Calculated properties

tetragonal CsO2, (001)-plane biaxial strain: -1.2% by DFT-r2SCAN -> average vF 0.946 10⁵ m/s, energy difference ΔE with respect to the unstrained lattice 1.861 meV per atom, ⟨σ∥⟩ (tension positive) -0.800 GPa
RhCu7 (Fm-3m), biaxially strained by +2% in the (001) plane, cell otherwise fixed by r²SCAN+rVV10 -> computed bandgap energy 0.00 eV
FrMnBi (P4/nmm), on the lattice of FrMnSb by SCAN0 -> computed bandgap energy 1.72 eV
S (C222_1) by r²SCAN+D3(BJ) (remark: doubtful: it relaxed to a cell whose proportions differ from the given one's by over 8%) -> conduction-band effective mass 0.64 mₑ
Sc2TiCu (P4/mmm), -1% [001] uniaxial strain by LDA (VWN) -> near-Fermi-level density of states (DOS, window half-width ≈ 0.2 eV) 1.185 states/eV per atom, average vF 2.380 10⁵ m/s
TaRe3S5Te3 (P3m1) by HSE06+D3(BJ) -> near-Fermi-level density of states (DOS, window half-width ≈ 0.4 eV) 0.539 states/eV per atom
ordered Zn0.5Cd0.5Te (P-4m2) by r²SCAN-L -> orientationally averaged effective hole mass (harmonic average) 0.230 mₑ
In4Pd6SnPb (C2/m) by GAM -> near-Fermi-level density of states (DOS, window half-width ≈ 0.4 eV) 0.307 states/eV per atom
Ta3Nb2MoC6 (P3m1) by DFT-PBEsol -> volume 10.8 A^3/atom
V2Al5Fe (Cmmm), at 5 GPa by DFT-PBEsol -> volume 13.7 A^3/atom
palmierite-type Ba3V2O8, (0001)-plane biaxial strain: -2% by DFT-HSE06 -> computed minimum vertical band gap 5.680 eV, energy difference ΔE with respect to the unstrained lattice 5.591 meV per atom, ⟨σ∥⟩ (tension positive) -2.643 GPa; vs expt.: unstrained Ba3V2O8 (R-3m): band gap = 3.57 eV (powder, UV-vis diffuse reflectance)
AgZnTe2 (I-42d), +3% uniaxial strain along [110] by DFT-r2SCAN -> near-Fermi-level density of states (DOS, window half-width ≈ 0.2 eV) 0.644 states/eV per atom, energy difference ΔE with respect to the unstrained lattice 2.438 meV per atom, uniaxial stress (tension positive) 1.032 GPa
MoCo2NiSi5 (Cm), -0.5% uniaxial strain along [001] by MACE-MPA-0 (machine-learned potential) -> volume 13.7 A^3/atom
GeBiSe3 (R-3) by PET-OMAD-S+D3(BJ) (machine-learned potential) (remark: without LO-TO splitting) -> highest-frequency Γ mode without LO–TO splitting 307 1/cm
Ag2HgSnS3Se (P1) by DFT (LDA) (remark: doubtful: it includes the strain energy of another functional's geometry) -> ΔE relative to the Cm configuration -2.771 meV per atom
ordered Cd0.5Zn0.5Se0.75Te0.25 (C2) by r²SCAN+D3(BJ) -> orientationally averaged effective hole mass (harmonic average) 0.249 mₑ
Sn4Zn4SeSTe6 (P-1) by DFT-r2SCAN -> volume 27.0 A^3/atom
YGa6As7 (R3m) by PET-OMat-S+D3(BJ) (machine-learned potential) -> volume 24.2 A^3/atom
BaMgF4 (Cmcm), +3% uniaxial strain along [010] by DFT-HSE06 -> computed bandgap energy 9.01 eV; vs expt.: unstrained BaMgF4 (Cmc21): optical gap = 9.5 eV (absorption onset from transmission and excitation spectra)
Sr2SnI6 (R-3m), at 2 GPa by HSE06+D3 -> unit-cell parameter a 4.551 angstrom, cell length c 60.23 angstrom, mass density 4.865 g/cm3, average distance from each atom to its closest neighbor 3.197 angstrom, shortest I nearest-neighbour distance 3.161 angstrom, distance from iodine to the furthest atom in its first coordination sphere 3.215 angstrom
SiO2 (P6322), -1.6% uniaxial strain along [11-20] by DFT-HSE06 (remark: doubtful: two programs disagree under PBEsol) -> orientationally averaged effective hole mass (harmonic average) 1.608 mₑ, uniaxial stress (tension positive) -1.212 GPa
TiHf2NbO8 (Cm), -2.4% uniaxial strain along [001] by DFT-PBEsol -> volume 12.9 A^3/atom
ordered Cd0.5Zn0.5 (Pm-3m) by DFT-HSE06 -> near-Fermi-level density of states (DOS, window half-width ≈ 0.2 eV) 0.313 states/eV per atom
Rh8Cu (I4/mmm), +1.5% shear strain between [001] and [100] by DFT-r2SCAN -> average distance from each atom to its closest neighbor 2.661 angstrom, shortest Cu nearest-neighbour distance 2.674 angstrom, distance from copper to the furthest atom in its first coordination sphere 2.707 angstrom
AgFeClBr3 (P1) by DFT-r2SCAN -> net magnetization 0.00 Bohr magnetons per atom
Ti6CSe2 (C2/m), -2.4% biaxial strain in the (001) plane by SevenNet-l3i5 (machine-learned potential) -> energy difference ΔE with respect to the unstrained lattice 9.563 meV per atom, ⟨σ∥⟩ (tension positive) -4.221 GPa
Ge5Se7 (C2/m), +2% [100] uniaxial strain by DFT-r2SCAN -> volume 24.6 A^3/atom
HfTa2W8 (C2/m) by rev-vdW-DF2 -> near-Fermi-level density of states (DOS, window half-width ≈ 0.4 eV) 0.526 states/eV per atom
Y4N2STe2 (C2/m), +1.6% uniaxial strain along [001] by DFT-HSE06 -> volume 24.2 A^3/atom
PtNi6AgAl8 (Cmmm) by PET-OMat-S (machine-learned potential) -> incompressibility 152 GPa
WGeO4 (Pnna), (001)-plane biaxial strain: +2% by DFT-PBEsol -> conduction-band effective mass 1.54 mₑ
Hf2Ir2CoNiAl2 (P-4m2), +1% [100] uniaxial strain by DFT-PBEsol -> near-Fermi-level density of states (DOS, window half-width ≈ 0.2 eV) 0.498 states/eV per atom, spin polarisation of the electronic states near the Fermi level 18.38 %, maximum spin magnetic moment on a single atom 0.996 μ_B, energy difference ΔE with respect to the unstrained lattice 0.958 meV per atom, uniaxial stress (tension positive) 1.985 GPa